DFT results

We ran DFT-r2SCAN on the (100) surface of SiGe5 (I-4m2) (6.0 Å film, hydrogen-capped) and found that its calculated direct gap E_g,dir is 1.711 eV.
When the (11-20) lutetium trifluoride surface (P-3m1) (7.7 Å film) is calculated with DFT-HSE06, the calculated direct gap E_g,dir is 8.832 eV.
When the (11-20) GeSi5 surface (P3m1) (7.7 Å film, hydrogen-capped) is calculated with SCAN, the calculated direct gap E_g,dir is 1.474 eV.
We ran BLYP on the (110) rock salt aluminum nitride surface (10.0 Å film) and found that its calculated direct gap E_g,dir is 1.246 eV. Experiment gives AlN (F-43m) a smallest direct gap of 5.93 eV (film, spectroscopic ellipsometry).
When the (11-20) In2Al3As4Sb surface (R3m) (6.4 Å film) is calculated with DFT-PBE, the calculated direct gap E_g,dir is 0.461 eV.
When the (110) surface of Sn2F3I (Cmcm) (8.1 Å film) is calculated with DFT-r2SCAN, the calculated direct gap E_g,dir is 3.136 eV.
When a freestanding sheet of yttrium sesquiselenide (R-3m) (1 layer) is calculated with DFT (LDA), the calculated direct gap E_g,dir is 2.365 eV.
When calcium acetylide-II (C2/c) is calculated with HSE06@PBE, the calculated direct gap E_g,dir is 3.916 eV.